Calculated properties

| Compound | Space group | Case | experimental value | Functional | Remark | Result |
|---|---|---|---|---|---|---|
| Sn3SeS5 | R3, #146 | sheet, 1 monolayer | - | HSE06 hybrid DFT | - | computed bandgap energy 2.2 eV |
| (11-20)-oriented Pb4SnTe5 surface | R-3m, #166 | t_film = 6.8 Å | - | PET-OMat-S (machine-learned potential) | - | surface energy per unit area 0.4 J m⁻² |
| CdZnO2 | Cm, #8 | neutral Cd vacancy (V_Cd), +3% biaxial strain in the (10-10) plane of the ordered structure, 36-atom supercell | - | r2SCAN meta-GGA | - | net μ_spin per cell 2 μB; maximum spin magnetic moment on a single atom 0.399 μB |
| InGaPAs | R3m, #160 | neutral In-on-As antisite (In_As), periodic cell with 28 atoms | - | GGA-PBE | - | average nearest-neighbor outward relaxation at the defect site 0.121 Å; maximum host-atom displacement 0.128 Å |
| MgZnO2 | Pmc21 | (010) surface, 5.6 Å film | - | MACE-MPA-0 (machine-learned potential) | - | surface energy per unit area 1.2 J m⁻² |
| (100)-oriented α-Nb2C surface | Pnma, #62 | t_film = 21.7 Å | - | r2SCAN meta-GGA | - | surface energy per unit area 3.3 J m⁻² |
| (010)-oriented Fe2SbAsS2 surface | P-1, #2 | t_film = 10.8 Å | - | SCAN | doubtful: it includes the strain energy of another functional's geometry | surface energy per unit area 1.2 J m⁻² |
| (010)-oriented CoNiCu surface | Imm2, #44 | t_film = 5.3 Å | - | GGA-PBEsol | - | density of states within about 0.2 eV of the Fermi energy 1.285 states/eV per atom; electron spin polarization in an energy window around EF -74.09 %; maximum spin magnetic moment on a single atom 1.840 μB |
| Sb4SSeTe4 | Pm, #6 | sheet, 2L | - | PBEsol+D3(BJ) | doubtful | electron affinity (EA) 5.2 eV |
| (111)-oriented Co surface | Fm-3m, #225 | t_film = 14.2 Å | Co (Fm-3m): mean surface energy = 2.282 J/m² (high temperature, near melting point) | PET-OMat-S (machine-learned potential) | - | surface energy per unit area 2.1 J m⁻² |
| (010)-oriented HfZrSi2 surface | Pmc21, #26 | t_film = 10.6 Å | - | GGA-PBE | - | density of states within about 0.2 eV of the Fermi energy 0.657 states/eV per atom |
| HfZrCN | R3m, #160 | biaxially strained by +2% in the (0001) plane | - | GGA-PBE | - | a 3.335 Å; lattice constant c 15.85 Å |
| zinc-blende SiGe | F-43m | neutral Si vacancy, 32-atom cell | Si0.5Ge0.5 (alloy, amorphous): optical gap = 1.43 eV (film, hydrogenated a-Si,Ge:H, about 50 at.% Ge, magnetron sputtered, Tauc plot) | PW91 | - | computed widest DOS gap near the Fermi level EF 0.212 eV; computed HOMO-LUMO energy gap ΔEHL 0.000 eV |
| AlVC2 | P63mc | - | - | GGA-PBEsol | - | ΔHf 0.2 eV/atom |
| GdN | - | (001) film, about 10 Å thick | - | GGA-PBE | - | net magnetization 3.5 μB/atom |
| (10-10)-oriented MgNi2O3 surface | P-3m1, #164 | t_film = 5.1 Å | - | PW91 | - | maximum spin magnetic moment on a single atom 0.816 μB |
| cubic Ag2O | Pn-3m | - | volume = 17.98 Å³/atom (diffraction) | PET-OMat-S (machine-learned potential) | - | V/N 19 Å3/atom |
| (100)-oriented InBi surface | P4/nmm, #129 | t_film = 9.8 Å | - | GGA-PBEsol | - | surface energy per unit area 0.5 J m⁻² |
| 3R-ZrCl2 | - | sheet, 5L | - | PBE+D3(BJ) | - | average nearest-neighbor distance 2.590 Å; geometric thickness (center to center of the outermost atoms) 29.24 Å; average layer spacing d_avg 6.452 Å |
| trigonal Se | P3121, #152 | neutral lattice vacancy (V_Se), 27-atom supercell at +3% (0001) epitaxial strain | - | rVV10 | - | average nearest-neighbor outward relaxation at the defect site -0.179 Å; maximum host-atom displacement 0.228 Å |
| (10-10)-oriented Ga3Al3As2PSb3 surface | P31m, #157 | t_film = 18.8 Å | - | GGA-PBE | - | electron affinity (EA) 4.0 eV |
| PtTe | R-3m | - | - | SevenNet-l3i5 (machine-learned potential) | doubtful: it includes the strain energy of another functional's geometry | ΔHf -0.4 eV/atom |
| ZrTaC2 | R-3m, #166 | neutral Ta vacancy (V_Ta), pure-element reservoirs, 28-atom supercell | - | MACE-MPA-0 (machine-learned potential) | - | defect formation energy 6.2 eV |
| (110)-oriented Ca3BN3 surface | P4/mmm, #123 | t_film = 10.0 Å | - | GGA-PBE | doubtful: it includes the strain energy of another functional's geometry | surface energy per unit area 0.7 J m⁻² |